triclinic KC4O3SF9 (P-1) | r2SCAN+rVV10 | nearest neighbours (C–F) 1.33 Å | nearest neighbours (O–S) 1.44 Å | nearest neighbours (K–O) 2.65 Å
monoclinic Rb6InAs3 (P2_1/m) | r2SCAN+rVV10 | mean Bader basin volume (Rb) 30.0 Å³ | mean Bader basin volume (In) 28.9 Å³ | mean Bader basin volume (As) 48.5 Å³
monoclinic Y4CP (C2/c) | r2SCAN+rVV10 | magnetisation 0.052 T | spin polarisation at Fermi level 23 %
tetragonal TiAgAl2 (P4/mmm) | r2SCAN meta-GGA | volume 16.1 Å³ per atom
orthorhombic hafnium(IV) oxide (Pbca) | r2SCAN meta-GGA | cohesive energy with spin-orbit coupling 7.69 eV/atom [measured: HfO2 (phase not stated): cohesive energy 7.815 eV per atom (heats of formation)]
monoclinic AuNb(PO4)2 (C2/m) | r2SCAN shifted to the HSE06 gap | refractive index at 589 nm (along b) 1.88 | refractive index at 589 nm (at 10° from a) 1.90 | refractive index at 589 nm (at 24° from c) 1.93
La2Rh3Ir2B4 (Fmmm) | r2SCAN meta-GGA | elastic constant (C44) 85.9 GPa | elastic constant (C55) 102 GPa | elastic constant (C66) 85.8 GPa
hexagonal CeCuGe (P6_3/mmc) | r2SCAN meta-GGA | magnetisation 0.19 T | spin polarisation at Fermi level 79 % [measured: saturation moment per atom 0.4 μB (powder, 4.2 K, magnetization to 35 T extrapolated to zero field)]